{"compound": "TaP", "space_group": "I41md, #109", "system": "nitrogen substitutional on phosphorus, 1 of 18 replaced", "method": "r²SCAN", "calculated gap between filled and empty levels [eV]": 0.000}
{"compound": "TlPO4", "space_group": "Cmcm", "system": "Sn substituting for Tl, 1 in 6", "method": "r²SCAN", "substitution energy [eV]": -2.04}
{"compound": "VSiSb(100) slab", "space_group": "P4/nmm, #129", "system": "t_film = 3.5 Å", "method": "r2SCAN+rVV10", "net moment [μB per atom]": 0.66}
{"compound": "β-Y2Si2O7", "method": "r²SCAN", "shear modulus (Hill average) [GPa]": 62.61, "Young's modulus (Hill average) [GPa]": 164.7, "Poisson's ratio (Hill average)": 0.316, "longitudinal speed of sound in a polycrystal [km/s]": 7.617, "transverse speed of sound in a polycrystal [km/s]": 3.954, "elastic Debye temperature [K]": 559.7, "expt.": "shear modulus 65 GPa, Young's modulus 188 GPa (beta (type C), ceramic, 300 K, nanoindentation), Poisson's ratio 0.32"}
{"compound": "Cd2MgSSe2(11-20) slab", "space_group": "P3m1, #156", "system": "t_film = 7.8 Å", "method": "r²SCAN", "electron affinity [eV]": 3.96}
{"compound": "HgAg3Nb6", "space_group": "Amm2, #38", "method": "DFT-LDA", "remark": "doubtful: it includes the strain energy of another functional's geometry", "energy of formation [eV per atom]": 0.07}
{"compound": "Y4Mg5Sr", "space_group": "P4/mmm, #123", "system": "hafnium substitutional on yttrium (next to 8 Mg and 6 Y), 1 of 16 replaced", "method": "r²SCAN", "lattice constant a [Å]": 3.846, "lattice constant c [Å]": 19.56, "mean distance from the doped site to its 14 nearest neighbours [Å]": 3.429, "change in volume per atom [%]": -1.492}
{"compound": "SnAuPd4As2", "space_group": "Immm, #71", "method": "GGA-PBEsol", "density of states within about 0.4 eV of the Fermi level [states/eV per atom]": 0.466}
{"compound": "YURh4B4C2", "space_group": "Cmmm", "method": "PBEsol+SOC", "density of states within about 0.4 eV of the Fermi level [states/eV per atom]": 0.628, "largest spin moment on one atom [μB]": 1.130, "largest orbital moment on one atom, in size [μB]": 1.896, "energy of mixing from URh2B2C and YRh2B2C in the I4/mmm structure [meV/atom]": -2.334}
{"compound": "V4SbSe8", "space_group": "I-4m2", "system": "neutral V-on-Se antisite (7-fold site), 26-atom cell", "method": "GGA-PBEsol", "remark": "doubtful: a label or description may not fit the structure that was computed", "density of states within about 0.4 eV of the Fermi level [states/eV per atom]": 0.718, "spin polarisation near the Fermi level [%]": -0.52, "net spin moment of the cell [μB]": 7.232, "largest spin moment on one atom [μB]": 1.299}
{"compound": "In2Mg7(11-20) slab", "space_group": "P-31m, #162", "system": "t_film = 5.5 Å", "method": "PBEsol+D3(BJ)", "remark": "doubtful: it includes the strain energy of another functional's geometry", "surface energy [J/m²]": 0.97}
{"compound": "GaRbSbH(11-20) slab", "space_group": "P3m1, #156", "system": "t_film = 4.4 Å", "method": "DFT-LDA", "ionization potential [eV]": 3.81}
{"compound": "LuMn2Ge2", "space_group": "I4/mmm", "system": "(100) surface, 5.8 Å film", "method": "r²SCAN", "density of states within about 0.2 eV of the Fermi level [states/eV per atom]": 0.563, "spin polarisation near the Fermi level [%]": 6.23, "largest spin moment on one atom [μB]": 3.897}
{"compound": "CaSrBa2", "space_group": "P4mm, #99", "method": "r²SCAN", "energy of formation [eV per atom]": 0.02}
{"compound": "YSc2Pd4Zn", "space_group": "R-3m", "system": "Lu substituting for Y, 1 in 4", "method": "GGA-PBEsol", "substitution energy [eV]": -0.13}
{"compound": "CdAlAg10", "space_group": "C2/m, #12", "method": "GGA-PBEsol", "density of states within about 0.4 eV of the Fermi level [states/eV per atom]": 0.278, "energy of mixing from Ag5Al and Ag5Cd in the C2/m structure [meV/atom]": 1.209}
{"compound": "AgAuHgO4", "space_group": "P-1", "method": "DFT-LDA", "remark": "doubtful: it includes the strain energy of another functional's geometry", "energy of formation [eV per atom]": -0.40}
{"compound": "KCaBr3", "space_group": "R-3", "method": "DD-PBE0", "calculated widest gap near the Fermi level [eV]": 7.468, "calculated gap between filled and empty levels [eV]": 7.468}
{"compound": "PtRhCa6", "space_group": "Amm2, #38", "system": "neutral vacant calcium site (site 1 of 4), periodic cell with 24 atoms", "method": "TM", "density of states within about 0.4 eV of the Fermi level [states/eV per atom]": 0.622}
{"compound": "InZn3Ca2", "space_group": "Cm, #8", "system": "mercury substitutional on indium, 1 of 4 replaced", "method": "r2SCAN+SOC", "remark": "doubtful: it includes the strain energy of another functional's geometry", "substitution energy [eV]": -0.11}
{"compound": "Co2GdB2", "space_group": "I4/mmm, #139", "method": "r²SCAN", "net moment [μB per atom]": 1.42, "expt.": "saturation moment per atom 1.4 μB (single crystal)"}
{"compound": "ZrNCl", "system": "sheet", "method": "r2SCAN+rVV10", "ionization potential [eV]": 6.76}
{"compound": "Fe3Ni2", "space_group": "Pmna", "system": "(001) surface, 11.3 Å film", "method": "BEEF-vdW", "work function [eV]": 4.75}
{"compound": "Sc2Ir", "space_group": "Fd-3m", "system": "Hf substituting for Sc (6-fold site), 1 in 16", "method": "HSE", "density of states within about 0.4 eV of the Fermi level [states/eV per atom]": 0.639}
{"compound": "HfVPd3Te10", "space_group": "P1", "system": "neutral Te vacancy (site 5 of 10), 30-atom cell", "method": "PBEsol+DMFT", "largest lasting moment of a d shell in the paramagnet [μB]": 1.010, "largest instantaneous moment of a d shell [μB]": 2.114}
{"compound": "AgNCS", "space_group": "P21/m", "method": "rev-vdW-DF2", "energy of formation [eV per atom]": 0.24, "expt.": "AgNCS (C2/c): formation enthalpy 88 kJ/mol (298 K)"}
{"compound": "Ga7Te10", "space_group": "R32, #155", "system": "gold substitutional on tellurium (site 2 of 5), 1 of 20 replaced", "method": "GGA-PBEsol", "remark": "doubtful", "substitution energy [eV]": 1.34}
{"compound": "IrLaGeN", "system": "(100) film, roughly 10 angstroms thick, using the ordered phase's crystallographic axes, outermost iridium atoms replaced by palladium", "method": "GGA-PBEsol", "density of states within about 0.2 eV of the Fermi level [states/eV per atom]": 0.398}
{"compound": "MnFe4Si7", "space_group": "C2/m, #12", "system": "dopants on mutually distant sites", "method": "r²SCAN", "density of states within about 0.4 eV of the Fermi level [states/eV per atom]": 0.279, "spin polarisation near the Fermi level [%]": 24.24, "net spin moment of the cell [μB]": 7.751, "largest spin moment on one atom [μB]": 3.528, "interaction energy of the pair (negative for attraction) [eV]": -0.008}
{"compound": "WNbTe4", "space_group": "P-3m1, #164", "method": "mBEEF", "remark": "doubtful: a reported test of magnetic order or of stability may not show what is said of it", "density of states within about 0.4 eV of the Fermi level [states/eV per atom]": 0.472}
{"compound": "Ta2W2MoS10", "system": "neutral Ta vacancy (site 1 of 2) in a sheet, 30-atom cell", "method": "rev-vdW-DF2", "calculated gap between filled and empty levels [eV]": 0.000}
{"compound": "Sb8Te3", "space_group": "C2/m, #12", "system": "iodine substitutional on tellurium (6-fold site), 1 of 9 replaced", "method": "DFT-LDA", "remark": "doubtful: it includes the strain energy of another functional's geometry", "substitution energy [eV]": -0.50}